DFT results

GGA-PBEsol gives tetragonal Co1 Fe2 Ge1 (space group P4/mmm) a magnetization M of 1.27 μB/atom. When Co1 Fe2 Ge1 (F-43m) is measured, the saturation moment per atom is 1.25 μB (polycrystal, 5 K, SQUID magnetometry at 5 T).
GFN1-xTB (tight binding) predicts that trigonal Al2 As1 Ga2 P3 (space group P3m1) has a lowest zone-centre optic mode frequency (negative when imaginary) of 49.54 cm⁻¹.
r²SCAN gives Sr2LaNbO6 (space group R-3) a density of 5.479 g/cm3, an average nearest-neighbor distance of 2.140 Å, a length of lattice vector a of 6.069 Å, a unit-cell edge length c of 14.34 Å and an avg. NN distance at the Sr site (9 neighbors) of 2.843 Å.
rev-vdW-DF2 predicts that trigonal Mo1 S3 Sn1 Te1 (space group P3m1) (remark: doubtful) has a density of electronic states g(E) within roughly 0.2 eV on either side of the Fermi level of 0.347 states/eV per atom.
CHGNet 0.3.0 (machine-learned potential) predicts that Sc2GaN3 (space group P-3m1) (+1% biaxial strain in the (0001) plane, other dimensions held) has a ΔE vs. the undeformed cell of 2.766 meV atom⁻¹ and an average of the two in-plane principal stresses (tension taken as positive) of 3.993 GPa.
r2SCAN+D3(BJ) predicts that trigonal Pt3 S1 Se4 Te1 (space group P3m1) ((0001) biaxial strain, ε = -1%) has an out-of-plane strain ε$_{⊥}$ for the (0001) orientation of 2.264 %.
DFT-LDA predicts that CaBiTe3 (space group C2/m) has an average volume per atom of 38.7 A^3/atom.
r2SCAN+D3(BJ) gives monoclinic S2 Se2 Sn1 Ti1 (space group Pm) (P = 6 GPa) a maximum distance from Sn to its first-shell neighbors of 2.643 Å and a volumetric change of -12.10 %.
HSE03 gives tetragonal Ni8 Sn1 (space group I4/mmm) (remark: doubtful: it relaxed to a cell whose proportions differ from the given one's by over 8%) an average volume per atom of 12.1 A^3/atom.
PET-OMat-S (machine-learned potential) gives monoclinic Hg1 Mg1 Mn2 Te4 (space group Pm) (remark: not the ground state; without LO-TO splitting) a highest Γ-point phonon frequency of 243 cm⁻¹.
HSE gives BaCa2Sb2 (space group P-3m1) a computed band gap of 1.74 eV.
r²SCAN gives NaCl-type MgTe a density of 4.804 g/cm3, an average nearest-neighbor distance of 2.972 Å, a length of lattice vector a of 5.944 Å and a shortest Mg nearest-neighbor distance of 2.972 Å. Measurements on MgTe (wurtzite, P63mc) find a density of 3.85 g/cm³.
LDA+U predicts that trigonal Br1 Fe1 Na1 O6 (space group P312) has a hole effective mass (harmonic mean over directions) of 1.804 m_0 and a largest atomic spin magnetic moment of 1.945 μ_B.
r²SCAN gives ZrSi2-type HfGe$_{2}$ a lowest zone-centre optic mode frequency (negative when imaginary) of 77.59 cm⁻¹.
GW (G0W0 from r2SCAN) predicts that orthorhombic Ge1 O8 Sn3 (space group Pmmm) has a computed band gap of 2.81 eV.
GGA-PBEsol predicts that monoclinic O1 S5 Sr1 Ta2 (space group Cm) (+2% strain applied along the [001] axis) has an average volume per atom of 21.8 A^3/atom.
HSE gives L12 Ni3Sn (space group Pm-3m) (+0.8% uniaxial strain along [001]) a lowest zone-centre optic mode frequency (negative when imaginary) of 140.7 cm⁻¹.
CHGNet 0.3.0 (machine-learned potential) gives Cu2GeS3 (space group Imm2) (+1.2% uniaxial strain along [001]) (remark: without LO-TO splitting) a highest Γ-point phonon frequency of 290 cm⁻¹.
GGA-PBEsol gives rhombohedral Ag1 Al4 (space group R$\bar{3}$m) (in the CoAl$_{4}$ lattice) a lowest zone-centre optic mode frequency (negative when imaginary) of 93.13 cm⁻¹.
MACE-MPA-0 (machine-learned potential) predicts that monoclinic Ga6 In1 P4 Sb3 (space group Cm) has a ΔH$_{f}$ of -0.24 eV atom⁻¹.
EAM (force field) gives CuAg (space group Pmmn) a bulk modulus B of 111 GPa.
MACE-MPA-0 (machine-learned potential) predicts that monoclinic P4 Sr3 Zn2 (space group C2/m) has an average volume per atom of 23.2 A^3/atom.
PET-OMAD-S (machine-learned potential) gives hexagonal Au1 Cu1 O4 Sc2 (space group P$\bar{6}$m2) (P = 4 GPa) an average volume per atom of 12.7 A^3/atom.
HSE gives wurtz-stannite Ag$_{2}$CdSiS$_{4}$ (sheared by +2.4% between the [010] and [100] axes) a lowest zone-centre optic mode frequency (negative when imaginary) of 35.09 cm⁻¹.